Cd2Zn3O5 (space group Cm), +1.2% uniaxial strain along [100]
functional: HSE06
lattice constant a: 11.38 angstrom
lattice constant b: 3.347 angstrom
c: 8.265 angstrom
ρ: 6.151 g/cm3
nearest-neighbor distance averaged over all atoms: 2.020 angstrom
shortest bond length from Zn to its first coordination sphere: 1.966 angstrom

tetragonal ordered HgS0.25Se0.25Te0.5 (space group I-42m), under uniaxial strain of -2.4% in the [110] direction
functional: r²SCAN
lattice constant a: 6.252 angstrom
c: 12.81 angstrom
ρ: 7.756 g/cm3
nearest-neighbor distance averaged over all atoms: 2.662 angstrom
shortest bond length from Hg to its first coordination sphere: 2.592 angstrom
maximum first-shell bond length around mercury: 2.813 angstrom

Ar (space group P63/mmc), at 3 GPa
functional: HSE06+D3
lattice constant a: 3.439 angstrom
c: 5.614 angstrom
ρ: 2.308 g/cm3
nearest-neighbor distance averaged over all atoms: 3.438 angstrom
average nearest-neighbor distance at the 12-coordinate Ar site: 3.438 angstrom
experimental value: Ar (fcc, Fm-3m) at ambient pressure: density 1.623 g/cm³ (at triple point)

tetragonal Sc3Co2Ni (space group P4/mmm)
functional: r²SCAN
lattice constant a: 3.154 angstrom
c: 9.386 angstrom
ρ: 5.540 g/cm3
nearest-neighbor distance averaged over all atoms: 2.710 angstrom
mean Ni–neighbor distance (14 nearest neighbors): 2.907 angstrom

rhombohedral ordered GaP0.4Sb0.6 (space group R3m)
functional: r²SCAN
lattice constant a: 4.150 angstrom
c: 50.91 angstrom
ρ: 5.090 g/cm3
nearest-neighbor distance averaged over all atoms: 2.477 angstrom

zinc blende Si0.5Ge0.5
functional: HSE06
lattice constant a: 5.551 angstrom
ρ: 3.911 g/cm3
nearest-neighbor distance averaged over all atoms: 2.404 angstrom
shortest bond length from Ge to its first coordination sphere: 2.404 angstrom
maximum first-shell bond length around germanium: 2.404 angstrom

CsVSSe2 (space group P-1)
functional: r²SCAN
lattice constant a: 6.077 angstrom
lattice constant b: 7.521 angstrom
c: 7.996 angstrom
ρ: 4.134 g/cm3
nearest-neighbor distance averaged over all atoms: 2.537 angstrom
mean S–neighbor distance (2 nearest neighbors): 2.250 angstrom

MnGe (space group P213)
functional: r²SCAN
lattice constant a: 4.800 angstrom
ρ: 7.663 g/cm3
nearest-neighbor distance averaged over all atoms: 2.457 angstrom
experimental value: a = 4.795 Å (cubic B20, 300 K, synchrotron powder X-ray diffraction)